First-principles data

Calculations on SrAl2S2Se2 [Cccm] with HSE12s yield a calculated bandgap energy of 4.43 eV.
With DFT (r2SCAN), we obtain for SnZnNa$_2$Se$_3$S [#8] a density of 3.760 g cm⁻³, a mean nearest-neighbour distance of 2.508 Å, a unit cell dimension a of 7.974 Å, a unit cell dimension b of 8.092 Å, a c lattice constant of 7.882 Å and a conventional-cell β of 119.9 °.
Calculations on V$_3$TiC$_2$P$_2$ [#156] with MACE-MPA-0 (machine-learned potential) (remark: without LO-TO splitting) yield a highest phonon wavenumber at q = 0 (without LO–TO splitting) of 524 cm-1.
With DFT (r2SCAN), we obtain for AuLaSb$_2$ [#129] a density of 9.071 g cm⁻³, a mean nearest-neighbour distance of 3.034 Å, a unit cell dimension a of 4.448 Å, a c lattice constant of 10.72 Å and a mean distance d$_{avg}$ of the 4 nearest atoms from the Au site of 2.855 Å. Experimentally, it has a = 4.434, c = 10.472 Å (tetragonal ZrCuSi2 type, powder XRD).
Calculations on Lu3Zn2Ga [P4/mmm] with PET-OMat-S (machine-learned potential) yield a V/N of 21.3 Å3/atom.
Calculations on zinc-blende Sn$_{0.5}$Ge$_{0.5}$ (+4.5% biaxial strain in the (001) plane, other dimensions held) with PET-OMat-S (machine-learned potential) yield an elastic strain energy of 32.27 meV/atom and an average in-plane stress (tensile positive) of 3.474 GPa.
Calculations on ReTi$_2$ [#164] with DFT (r2SCAN) yield a phonon-induced electrical resistivity parallel to the basal plane at 300 K of 31.87 μΩ-cm, an e-ph resistivity at 300 K (I ∥ c) of 13.26 μΩ-cm, an electron-phonon coupling strength λ of 0.386 and an electronic mean free path at T = 300 K of 5.886 nm.
Calculations on MoGeC$_2$ [#156] with DFT (LDA) yield an enthalpy of formation of 0.53 eV/atom.